Calculated properties

We ran RPBE on WC-type NbN in P-6m2 (-4.5% biaxial strain in the (0001) plane, other dimensions held) and found that its density of states within about 0.2 eV of the Fermi level is 0.095 states/eV per atom, its energy relative to the unstrained cell is 117.7 meV/atom and its mean in-plane stress, positive in tension is -41.39 GPa.
We ran MACE-MPA-0 (machine-learned potential) on Sr2HfSnO6 in C2/m, No. 12 (under an applied pressure of 1.5 GPa) and found that its volume is 13.6 Å³ per atom.
We ran r²SCAN on Ba2LaCu3O7 in Pmmm, No. 47 (under biaxial strain of +3% in the (001) plane) and found that its longest distance from Ba to its first shell of neighbours is 2.943 Å and its strain normal to the (001) plane is -2.221 %.
We ran PBE+D3(BJ) on W2Mo2S5Se3 in P3m1, No. 156 and found that its volume is 18.2 Å³ per atom.
We ran HSE06@PBE on HfSi3C4 in P3m1 and found that its calculated band gap is 1.73 eV.
When Ta2Si3C5 in P3m1 is calculated with MACE-MPA-0 (machine-learned potential), the volume is 11.9 Å³ per atom.
When CuRu3 in R-3m is calculated with rSCAN (remark: doubtful: it includes the strain energy of another functional's geometry), the energy of formation is 0.19 eV per atom.
When a sheet of GeSe (+1% biaxial strain in its plane) is calculated with PET-OMat-S (machine-learned potential), the energy relative to the unstrained cell is 1.486 meV/atom and the mean in-plane stress, positive in tension is 0.397 N/m.
When Ta3SiC4 in P-43m is calculated with PBE, the density of states within about 0.2 eV of the Fermi level is 0.540 states/eV per atom.
When Ca2ZrRuO6 in P4/mmm, No. 123 is calculated with r²SCAN, the density of states within about 0.2 eV of the Fermi level is 0.203 states/eV per atom, the spin polarisation near the Fermi level is -89.68 % and the largest spin moment on one atom is 1.518 μB.
When MgSiN2 in R3m, No. 160 is calculated with LDA, the volume is 10.6 Å³ per atom.
We ran rev-vdW-DF2 on Li4TaBiNb2O12 in R3, No. 146 (+1.5% uniaxial deformation along [0001]) and found that its hole mass (harmonic mean over directions) is 2.244 m_e.
We ran PBEsol on AgMgBO3 in P63/mmc, No. 194 and found that its static permittivity is 10.4.
When Cu2InGaO4 in C2/m is calculated with r2SCAN+D3(BJ)-ATM, the mean electron mass is 0.48 electron masses.
In the lab, SrRuO3 (Pnma) shows an ordered moment of 1.4 μB (for Ru, neutron powder diffraction). We ran PBEsol on SrRuO3 in I4/mcm and found that its density of states within about 0.2 eV of the Fermi level is 0.548 states/eV per atom, its spin polarisation near the Fermi level is -19.62 % and its largest spin moment on one atom is 1.094 μB.
When a sheet of GeSnS4 is calculated with MACE-MPA-0 (machine-learned potential), the mean in-plane Young's modulus of the sheet is 65.83 N/m.